DFT results

PBEsol run on YTaO4 (P21) finished: average volume per atom = 11.7 Å³/atom; vs expt.: YTaO4 (P2/c): volume 12.21 Å³/atom (diffraction)
PBEsol run on BiAuO3 (Ama2) finished: hole effective mass m_h* harmonically averaged over directions = 0.908 m_0
LDA run on cuprite-type Ag₂O, neutral vacant silver site (Va_Ag), 48-atom cell, O-rich finished: E_f = 0.33 eV
r2SCAN+D3(BJ) run on Ge₃Si₃N₈ (P6̄, No. 174), neutral vacant nitrogen site (Va_N) (next to 2 Ge and 1 Si), 28-atom cell (remark: doubtful) finished: total magnetic moment per cell = 0.333 μB, maximum local spin moment = 0.081 μB
rVV10 run on SnBiSbTe₄ (R3m, No. 160), 2D slab, 1 layer (remark: doubtful) finished: ionisation energy = 5.23 eV
r2SCAN+rVV10 run on rhombohedral WS₂, 2D slab, 4 layers (remark: doubtful) finished: electron affinity χ = 3.95 eV
PW91 run on Pt₂Ge₃ (Pnma, No. 62), (100) surface, 8.2 Å film (remark: doubtful: it includes the strain energy of another functional's geometry) finished: surface energy σ = 1.53 J/m^2
SevenNet-0 (machine-learned potential) run on TiMo (Cmmm, No. 65), (010) surface, 11.5 Å film finished: surface energy σ = 2.34 J/m^2
HSE03 run on LaAuO₂ (R3̄m, No. 166), (112̄0) surface, 7.8 Å film finished: calculated E_g^dir = 3.445 eV
PBEsol run on B2 RuTi (Pm-3m) finished: electronic density of states near the Fermi level (within about 0.2 eV) = 0.254 states/eV per atom, mean magnitude of the group velocity on the Fermi surface = 7.104 10⁵ m/s
LDA run on Ag₆Cr₂O₈BrCl (P4mm, No. 99) (remark: doubtful) finished: average electronic part of the relative permittivity = 7.885, directionally averaged long-wavelength refractive index = 2.808
r2SCAN+D3(BJ) run on Hf2ZrSe4Te2 (C2/m) finished: average volume per atom = 27.4 Å³/atom
PBE run on In2GaAs3 (Cm), neutral As vacancy (site 1 of 6), 36-atom cell finished: mean radial shift ⟨Δr⟩ of the defect's first neighbours (negative if inward) = -0.124 Å, max. displacement of host atoms = 0.592 Å
LDA run on TiMoTe4 (P-6m2), neutral Mo-on-Ti antisite, under +1.5% of biaxial strain in the (0001) plane, 24-atom cell finished: electronic density of states near the Fermi level (within about 0.4 eV) = 0.441 states/eV per atom
PBE run on SnSi5C6 (P3m1), B substituting for C (site 2 of 6), 1 in 24 (remark: doubtful: it includes the strain energy of another functional's geometry) finished: ΔE_sub = 1.60 eV
PBEsol run on NiPtCd₂Al₈ (P2/m, No. 10), neutral vacant cadmium site (Va_Cd) (site 2 of 2), 24-atom cell finished: electronic density of states near the Fermi level (within about 0.4 eV) = 0.369 states/eV per atom